Simulation summary

PBEsol run on Sc3AlN4 (P2_1/m), under biaxial strain of -1.2% in the (001) plane finished: atomic volume = 10 A^3/atom
PBE run on ErNdNiP2 (P6_3mc) finished: atomic volume = 20 A^3/atom
r²SCAN+rVV10 run on CdSiP2 (P3m1) finished: atomic volume = 21 A^3/atom
PET-OMat-S (machine-learned potential) run on hexagonal NiSe (P63/mmc), +1% biaxial strain in the (0001) plane finished: atomic volume = 16 A^3/atom [measured: unstrained NiSe (P63/mmc): volume = 15.51 Å³/atom (diffraction)]
PBEsol run on Co3Ag3Sn2 (Pmm2) finished: atomic volume = 15 A^3/atom
PET-MAD-S 1.6 (machine-learned potential) run on ilmenite MgTiO3 finished: atomic volume = 10 A^3/atom [measured: volume = 10.26 Å³/atom (diffraction)]
PBEsol run on W3MnCo4P4 (Pm), under biaxial strain of +1.6% in the (010) plane finished: atomic volume = 12 A^3/atom
PBE run on Lu3Co3Sb4 (I-43d) finished: atomic volume = 21 A^3/atom
PBEsol run on Sr2ZrHfO6 (Cm) finished: atomic volume = 14 A^3/atom
SevenNet-0 (machine-learned potential) run on Mg4SnSiO8 (P2/m) finished: atomic volume = 10 A^3/atom
Stillinger-Weber (force field) run on HgZn5Te6 (Cm) finished: atomic volume = 29 A^3/atom
CHGNet 0.3.0 (machine-learned potential) run on TlI (F-43m) finished: atomic volume = 59 A^3/atom [measured: TlI (Pm-3m): volume = 36.99 Å³/atom (diffraction)]
r2SCAN run on Hf2ZrC3 (I4/mmm) finished: atomic volume = 13 A^3/atom
PBE+D3(BJ) run on AsVSe2Te2 (P2/m) finished: atomic volume = 23 A^3/atom
PBE run on ZrTiSiGe (Pm), at 3 GPa finished: atomic volume = 17 A^3/atom
MACE-MPA-0 (machine-learned potential) run on In2GaSbAs2 (P3m1) finished: atomic volume = 30 A^3/atom
PBEsol run on RuNiGeSi (Pmn2_1), uniaxial strain ε = -3% along [100] finished: atomic volume = 13 A^3/atom
PBEsol run on GaN, under biaxial strain of +3% in the (0001) plane finished: atomic volume = 12 A^3/atom [measured: unstrained GaN (P63mc): volume = 11.52 Å³/atom (diffraction)]
PBEsol run on HfZrTiN3 (I4mm), +1.5% biaxial strain in the (100) plane finished: atomic volume = 11 A^3/atom
MACE-MPA-0 (machine-learned potential) run on Au2CuInSn4 (P2/m) finished: atomic volume = 24 A^3/atom
PET-MAD-S 1.6 (machine-learned potential) run on MgAl2As2 (R-3m) finished: atomic volume = 22 A^3/atom
PBEsol run on NiAs-type NiTe (P6_3/mmc) finished: atomic volume = 18 A^3/atom [measured: volume = 18.15 Å³/atom (diffraction)]
PBE+D3 run on La2S2Te (I4/mmm) finished: atomic volume = 30 A^3/atom
MACE-MPA-0 (machine-learned potential) run on TaW5Mo2 (Pm), -2% biaxial strain in the (010) plane finished: atomic volume = 16 A^3/atom
Vashishta (force field) run on beta-tridymite SiO2 (P6_3/mmc), under biaxial strain of +2.4% in the (0001) plane finished: atomic volume = 18 A^3/atom [measured: unstrained SiO2 (P63/mmc): volume = 15.23 Å³/atom (diffraction)]
PBE run on GaSnS2 (R-3m), at 7.5 GPa finished: atomic volume = 19 A^3/atom
PBEsol run on Cu2Cr2PAs (P4mm) finished: atomic volume = 13 A^3/atom
PET-MAD-S 1.6 (machine-learned potential) run on GeSi4 (R3m), under biaxial strain of -1.5% in the (0001) plane finished: atomic volume = 20 A^3/atom
PBE run on HfZr2N3 (P2_1/m) finished: atomic volume = 12 A^3/atom
PBEsol run on NbTi3Si2Ge2 (Pmmm), at 5 GPa finished: atomic volume = 15 A^3/atom
Stillinger-Weber (force field) run on Cd5ZnS6 (P3m1), under biaxial strain of -0.5% in the (0001) plane finished: atomic volume = 24 A^3/atom
EAM (force field) run on TiCu (P3m1) finished: atomic volume = 15 A^3/atom [measured: TiCu (P4/mmm): volume = 14.08 Å³/atom (diffraction)]